Calculated properties

PBEsol gives CdGaAlSe3Te (P1) (on the lattice of CdInAlSe3Te) a wavenumber of the lowest-lying optical phonon at the Brillouin zone centre (negative if imaginary) of 56.83 cm^-1, an average electronic part of the relative permittivity of 7.527 and an isotropically averaged refractive index n(λ → ∞) of 2.744.

rVV10 predicts that HfTiSe2Te2 (P2/m) has an average volume per atom of 27.1 A^3/atom.

HSE06 gives MgHgTe2 (No. 122) (under an applied pressure of 3 GPa) a computed band gap of 1.84 eV.

PBEsol gives AgCuIn2Te4 (No. 121) (-2% biaxial strain parallel to (001)) a wavenumber of the lowest-lying optical phonon at the Brillouin zone centre (negative if imaginary) of 35.25 cm^-1.

PET-OMAD-S (machine-learned potential) predicts that YCuAu2 (P4/mmm) has a wavenumber of the lowest-lying optical phonon at the Brillouin zone centre (negative if imaginary) of 25.86 cm^-1.

MS2 gives Zr3RhCu2Al3 (P-62m) a ΔEf of -0.62 eV atom⁻¹.

PET-OMat-S (machine-learned potential) gives hexagonal Ti3Sn an average volume per atom of 18.0 A^3/atom.

PBEsol predicts that Cd3S2Se (No. 36) has a ΔEf of -0.62 eV atom⁻¹.

r²SCAN predicts that Sc2IrPd (No. 65) has an average volume per atom of 17.2 A^3/atom.

LDA gives Rh2Ni3 (No. 71) (-1.5% biaxial strain parallel to (100)) a magnetic moment per atom of 0.00 μ_B/atom.

AM05 predicts that Y3InN (No. 221) has an electronic DOS in a window of about ±0.2 eV centered on the Fermi energy of 0.379 states/eV per atom, a polycrystalline shear modulus in the Voigt-Reuss-Hill approximation of 68.76 GPa, an E_Hill of 164.8 GPa, a C11 of 187.9 GPa, a C12 of 42.76 GPa and a C44 of 66.33 GPa.

HSE06 gives Ba2ZrPdO6 (No. 225) a computed band gap of 2.90 eV.

BLYP predicts that CaMg2Al2Se6 (No. 1) (remark: doubtful: the cell and its end members may not have kept one structure) has a ΔE_mix vs. R3 Mg3Al2Se6 and R3 Ca3Al2Se6 of 13.69 meV atom⁻¹.

PBEsol predicts that Ba2SnS4 (No. 40) has a transverse acoustic velocity vT in polycrystalline form of 1.887 km/s and an elastic Debye temperature θD of 203.4 K.

Measurements on Hg2WO4 (phase not stated) find a formation enthalpy of -958 kJ/mol (298 K). r2SCAN+rVV10 gives mercury(I) tungstate (Hg2WO4) (No. 15) a ΔEf of -1.52 eV atom⁻¹.

PBEsol+DMFT predicts that Co2AgAl (No. 156) (uniaxially strained by -1% along [1-100]) has a largest local d moment surviving at long times in the paramagnet of 1.281 μB, a max. d-shell μ_inst of 1.776 μB and a m*/m_band of 3.060.

PBEsol gives In2CS (No. 115) a reciprocal of the direction-averaged inverse hole effective mass of 0.138 mₑ, a polycrystalline shear modulus in the Voigt-Reuss-Hill approximation of 37.01 GPa, an E_Hill of 97.04 GPa, a C11 of 157.7 GPa and a C12 of 31.45 GPa.

r²SCAN gives Rb2CaF4 (I4/mmm) a computed smallest valence-to-conduction band gap at the same k-point of 6.802 eV.

r²SCAN gives Ni2Al (Fd-3m) (on the lattice of Ni2In) (remark: without LO-TO splitting) a highest phonon wavenumber at q = 0 (without LO–TO splitting) of 326 cm^-1.

vdW-DF3-opt1 gives CrAl4 (Im-3m) a bulk modulus B of 91 GPa.

PBEsol gives RbKNaSb (No. 186) (remark: without LO-TO splitting) a highest phonon wavenumber at q = 0 (without LO–TO splitting) of 149 cm^-1.

PET-OMat-S (machine-learned potential) predicts that Mg4Nb2PdAu5 (No. 139) has a ΔEf of -0.44 eV atom⁻¹.

When unstrained InSe (P-6m2) is measured, the band gap is 1.31 eV (4 K, near-band-edge photoluminescence peak). rev-vdW-DF2 predicts that ε-indium(II) selenide (No. 187) (uniaxially strained by -1% along [0001]) (remark: doubtful: the gap is so narrow that the bands may be crossed or inverted) has a computed smallest valence-to-conduction band gap at the same k-point of 0.074 eV.

PBEsol gives TaTiRu6 (No. 123) a ΔEf of -0.18 eV atom⁻¹.